We ran DFT-PBEsol on ordered Sn₀.₅Ge₀.₅O₂ (Cmmm, orthorhombic) and found that its lattice parameter along the a axis is 6.451 Å, its cell length b is 6.562 Å, its c is 3.058 Å, its density ρ is 6.551 g/cm³ and its nearest-neighbor distance averaged over all atoms is 1.929 Å.
When fluorite-type SrF₂ is calculated with DFT-PBEsol, the lattice parameter along the a axis is 5.768 Å, the density ρ is 4.349 g/cm³ and the nearest-neighbor distance averaged over all atoms is 2.497 Å. In experiments on SrF2 (Fm-3m), a = 5.8 Å (300 K) and the density is 4.24 g/cm³ (293 K).
We ran DFT-PBEsol on cubic BaF₂ (Fm3̄m, cubic) (at a pressure of 12 GPa) and found that its lattice parameter along the a axis is 5.856 Å, its density ρ is 5.800 g/cm³, its nearest-neighbor distance averaged over all atoms is 2.536 Å, its shortest bond length from Ba to its first coordination sphere is 2.536 Å, its longest Ba bond length in the first coordination shell is 2.536 Å and its change in cell volume is -12.87 %. Experiment gives BaF2 (Fm-3m) a density of 4.89 g/cm³ (undoped). Experiment gives BaF2 (cubic, Fm-3m) at ambient pressure a = 6.2 Å (300 K).
We ran DFT-PBEsol on HgF2 (Fm-3m) and found that its lattice parameter along the a axis is 5.549 Å, its density ρ is 9.277 g/cm³, its nearest-neighbor distance averaged over all atoms is 2.403 Å and its mean separation ⟨d⟩ between mercury and its 8 closest neighbors is 2.403 Å. In experiments on it, a = 5.55 Å (fluorite type (C1)).
When α-AlH₃ is calculated with DFT-PBEsol, the lattice parameter along the a axis is 4.338 Å, the c is 11.77 Å, the density ρ is 1.559 g/cm³ and the nearest-neighbor distance averaged over all atoms is 1.724 Å. As measured, it has a = 4.449, c = 11.804 Å (powder) and a density of 1.48 g/cm³.
When GaBP₂ (P3m1, trigonal) is calculated with DFT-PBEsol, the lattice parameter along the a axis is 3.488 Å, the c is 5.907 Å, the density ρ is 3.801 g/cm³ and the nearest-neighbor distance averaged over all atoms is 2.074 Å.
When L12 TiPd₃ (Pm3̄m, cubic) is calculated with DFT-PBEsol, the lattice parameter along the a axis is 3.867 Å, the density ρ is 10.54 g/cm³ and the nearest-neighbor distance averaged over all atoms is 2.735 Å. In the lab, it shows a = 3.82 Å (diffraction).
We ran DFT-PBEsol on hcp Lu (+2% biaxial strain parallel to (0001)) and found that its lattice parameter along the a axis is 3.515 Å, its c is 5.304 Å, its density ρ is 10.24 g/cm³, its nearest-neighbor distance averaged over all atoms is 3.339 Å, its shortest bond length from Lu to its first coordination sphere is 3.339 Å and its longest Lu bond length in the first coordination shell is 3.515 Å. When unstrained Lu (hcp, P63/mmc) is measured, the density is 9.84 g/cm³. When unstrained Lu (α, hcp, P63/mmc) is measured, a = 3.503, c = 5.551 Å.
When calcite CaCO3 (R-3c) is calculated with DFT-PBEsol, the lattice parameter along the a axis is 5.007 Å, the c is 16.86 Å, the density ρ is 2.725 g/cm³, the nearest-neighbor distance averaged over all atoms is 1.506 Å and the mean separation ⟨d⟩ between calcium and its 6 closest neighbors is 2.350 Å. Measurements on it find a = 4.99, c = 17.002 Å (trigonal) and a density of 2.7 g/cm³ (298 K).
We ran DFT-r2SCAN on TiAgAl₂ (P3m1, trigonal) and found that its lattice parameter along the a axis is 2.872 Å, its c is 9.196 Å, its density ρ is 5.299 g/cm³ and its nearest-neighbor distance averaged over all atoms is 2.797 Å.
We ran DFT-PBEsol on collapsed tetragonal CaFe₂As₂ and found that its lattice parameter along the a axis is 3.936 Å, its c is 10.20 Å, its density ρ is 6.340 g/cm³ and its nearest-neighbor distance averaged over all atoms is 2.448 Å. Experimentally, it has a = 3.872, c = 11.73 Å (tetragonal, 297 K).
When WC-type TaN is calculated with DFT-PBEsol, the lattice parameter along the a axis is 2.924 Å, the c is 2.871 Å, the density ρ is 15.23 g/cm³ and the nearest-neighbor distance averaged over all atoms is 2.216 Å. As measured, it has a = 2.934, c = 2.883 Å (powder XRD refinement). As measured, TaN (phase not stated) has a density of 13.7 g/cm³ (bulk).